When PbH3Br (Cmc21) is calculated with HSE06+D3, the atomic volume is 20.3 Å³ per atom. When AgBiSiSe4 (P1) is calculated with r2SCAN meta-GGA (remark: doubtful), the m_h* (harmonic average over directions) is 0.985 m0. When Mn3Sn2 (Pnma) is calculated with DFT-LDA, the net magnetic moment μ is 1.21 μB per atom. When A15 Nb3Pt (Pm-3n) ((110) biaxial strain, ε_∥ = -3%, ε_⊥ = 0) is calculated with r2SCAN meta-GGA, the mean density of states in a window of roughly ±0.2 eV centred on E_F is 1.148 states/eV per atom, the strain-induced change in total energy is 50.49 meV per atom and the ⟨σ_∥⟩ (tension positive) is -16.97 GPa. We ran DFT (PBEsol) on LaNbS4 (I41/a) (remark: doubtful) and found that its effective mass of electrons is 1.41 m0. When Y2C3N6 (C2/m) (+2% uniaxial strain along [010]) is calculated with HSE06 hybrid DFT, the longest center-to-vertex distance in the Y coordination polyhedron is 2.489 Å and the average transverse strain is -0.433 %. We ran r2SCAN meta-GGA on KRb3Na2Ir2Br12 (Cm) and found that its minimum distance from Rb to its nearest neighbors is 3.530 Å and its longest center-to-vertex distance in the Rb coordination polyhedron is 3.752 Å. We ran DFT (PBEsol) on Sc5PdGa4 (P4/mmm) and found that its B_0 is 91 GPa. We ran r2SCAN+D3(BJ)+SOC on C28H10F8Se4 (P21/c) (remark: doubtful) and found that its m_h* (harmonic average over directions) is 2.041 m0. When Ag2HgGeS2Se2 (Fmm2) is calculated with MS2 (remark: doubtful: it includes the strain energy of another functional's geometry), the formation enthalpy is -0.17 eV per atom. We ran DFT-LDA on LuIrAl (P-62m) ((0001) biaxial strain, ε = -1.2%) and found that its mean density of states in a window of roughly ±0.2 eV centred on E_F is 0.678 states/eV per atom. When Hg3STe2 (Imm2) is calculated with PET-OMat-S (machine-learned potential) (remark: without LO-TO splitting), the highest-frequency Γ mode without LO–TO splitting is 222 cm^-1. When ScInAl2N4 (Cmmm) (under 3 GPa) is calculated with MACE-MPA-0 (machine-learned potential), the atomic volume is 10.4 Å³ per atom. We ran PET-MAD-S 1.6 (machine-learned potential) on V2MoSe6 (P1) (chemically ordered, Cm) (remark: doubtful: it includes the strain energy of another functional's geometry) and found that its ΔE vs. C2/m order is 13.63 meV per atom. We ran DFT-LDA on CrN (P63/mmc) and found that its mean density of states in a window of roughly ±0.2 eV centred on E_F is 0.699 states/eV per atom. We ran DFT (PBEsol) on NiCo2Al3 (I4/mmm) and found that its net magnetic moment μ is 0.07 μB per atom. We ran HSE06 hybrid DFT on Ti6NiAl (Pm-3) ((001) biaxial strain, ε = -0.5%) and found that its calculated E_g is 0.00 eV. We ran PBEsol+DMFT on La3RuSn (Pm-3m) and found that its largest persistent d-electron local moment in the paramagnet is 0.050 μ_B, its largest unscreened (instantaneous) d-shell local moment is 1.434 μ_B and its m*/m_band is 1.013. When baddeleyite-type TiO2 (P21/c) (+3% axial strain in the [010] direction) is calculated with r2SCAN meta-GGA, the atomic volume is 9.8 Å³ per atom. Experimentally, unstrained TiO2 (P21/c) has a volume of 8.68 Å³/atom (diffraction). We ran DFT (PBEsol) on Zr2CoNi3Ge3 (Amm2) and found that its mean density of states in a window of roughly ±0.2 eV centred on E_F is 0.665 states/eV per atom. We ran MACE-MPA-0 (machine-learned potential) on VSb3N5 (Cm) and found that its atomic volume is 16.2 Å³ per atom. We ran rVV10 on C10H8Cl2CuI2N2 (P-1) (+0.5% axial strain in the [100] direction) and found that its net magnetic moment μ is 0.04 μB per atom. We ran DFT (PBEsol) on IrAgCu2 (P2/m) and found that its formation enthalpy is 0.24 eV per atom. We ran r2SCAN meta-GGA on ordered Ga0.8Al0.2As (I-4) ((001) biaxial strain, ε = +1%) and found that its lattice strain perpendicular to the (001) planes is -0.880 %.